La2IrIn8 [P4/mmm] (+3.6% biaxial strain in the (001) plane, other dimensions held) was studied in DFT (PBEsol), where its calculated energy gap equals 0.00 eV.
TiWGe2Si2 [Amm2] was studied in PET-OMat-S (machine-learned potential), where its modulus of rigidity (Hill average) equals 102.4 GPa, its VRH Young's modulus equals 249.8 GPa, its Poisson's ratio (Hill) equals 0.219, its longitudinal sound velocity vl (polycrystalline) equals 5.931 km/s, its polycrystalline shear wave velocity equals 3.557 km/s and its Debye temperature (elastic) equals 477.1 K.
Within PBEsol+D3(BJ), petedunnite (CaZnSi2O6) [C2/c] (remark: doubtful: it includes the strain energy of another functional's geometry) is found to have a ΔHf of -2.70 eV atom⁻¹.
MnAg [Pm-3m] was studied in SevenNet-l3i5 (machine-learned potential) (remark: not the ground state; without LO-TO splitting), where its highest optical phonon frequency at Γ equals 161 1/cm.
Within DFT (LDA), zinc-blende Si0.5Ge0.5 [F-43m] (-1.2% biaxial strain in the (110) plane) is found to have a lowest optical phonon frequency at Γ (imaginary shown as negative) of 420.9 1/cm.
Within DFT (PBEsol), tetragonal InLiO [P-42m] is found to have a volume per atom of 16.4 Å³ per atom.
Within DFT (PBEsol), monoclinic ordered Ta0.5Nb0.5C [Cm] is found to have a shortest center-to-vertex distance in the C coordination polyhedron of 2.209 Å and a longest C bond length in the first coordination shell of 2.237 Å.
Mg2ZnSTe2 [P3m1] was studied in DFT (PBE), where its calculated energy gap equals 0.58 eV.
Within MEAM (force field), MnFe2Ni3 [P4/mmm] (-1.6% biaxial strain in the (001) plane) is found to have a volume per atom of 11.3 Å³ per atom.
Experimentally, TiN (Fm-3m) has a volume of 9.51 Å³/atom (diffraction). rock-salt TiN [Fm-3m] was studied in SevenNet-l3i5 (machine-learned potential), where its volume per atom equals 9.6 Å³ per atom.
Within DFT (PBE), orthorhombic Zr3WRu2Si3 [Amm2] is found to have an average DOS within approximately ±0.2 eV of the Fermi level of 0.391 states/eV per atom.
trigonal PdTeSe [P3m1] (-2% biaxial strain in the (11-20) plane) was studied in rev-vdW-DF2, where its average DOS within approximately ±0.2 eV of the Fermi level equals 0.473 states/eV per atom, its strain energy equals 5.693 meV atom⁻¹ and its average in-plane stress (tensile positive) equals -2.126 GPa.
Within DFT (PBE), tetragonal CsReS4 [I4_1/amd] is found to have a harmonic average of the effective mass of holes over crystal directions of 1.103 m₀.
When LiF (Fm-3m) is measured, the shear modulus is 49 GPa. When LiF (cubic, Fm-3m) is measured, the Young's modulus is 116 GPa (polycrystal, 293 K). Within DFT (PBEsol), wurtzite lithium fluoride is found to have a modulus of rigidity (Hill average) of 20.41 GPa, a VRH Young's modulus of 54.46 GPa, a single-crystal elastic constant C11 of 84.56 GPa, a single-crystal elastic constant C12 of 45.56 GPa and a single-crystal elastic constant C13 of 42.37 GPa.
Within hybrid DFT (HSE06), tetragonal KLaTi2O6 [P4/mmm] is found to have a calculated min. direct gap of 3.604 eV.
Within PBE+U, Zr3TiS8 [Amm2] is found to have a calculated min. direct gap of 0.753 eV.
Within hybrid DFT (HSE06), tetragonal K2TaNbO6 [P4/mmm] (-1.2% uniaxial strain along [001]) is found to have a calculated min. direct gap of 3.272 eV.
Within SevenNet-l3i5 (machine-learned potential), tetragonal GeSc2Te4 [I-4m2] is found to have a volume per atom of 29.4 Å³ per atom.
ZnIn2Se4 [I-4] was studied in PET-OMAD-S (machine-learned potential), where its single-crystal elastic constant C44 equals 24.58 GPa, its Poisson's ratio (Hill) equals 0.270, its longitudinal sound velocity vl (polycrystalline) equals 3.222 km/s, its polycrystalline shear wave velocity equals 1.807 km/s and its Debye temperature (elastic) equals 201.0 K.
In the lab, Zr2Ni (I4/mcm) shows a volume of 18.47 Å³/atom (diffraction). C16 Zr2Ni was studied in CHGNet 0.3.0 (machine-learned potential), where its volume per atom equals 18.6 Å³ per atom.
orthorhombic Pd5PtSn2 [Pmm2] (at 2.5 GPa) was studied in DFT (LDA), where its calculated energy gap equals 0.00 eV.
Within hybrid DFT (HSE06), a 2D sheet of MnLa2Se2Te2 is found to have a calculated energy gap of 2.23 eV.
As measured, LiGaO2 (orthorhombic, Pna21) has a band gap of 5.6 eV. Within revTPSS, tetragonal lithium metagallate [P4/mmm] is found to have a calculated min. direct gap of 0.954 eV.
When YAs (Fm-3m) is measured, the volume is 24.21 Å³/atom (diffraction). rock-salt YAs [Fm-3m] was studied in DFT (PBEsol), where its volume per atom equals 23.7 Å³ per atom.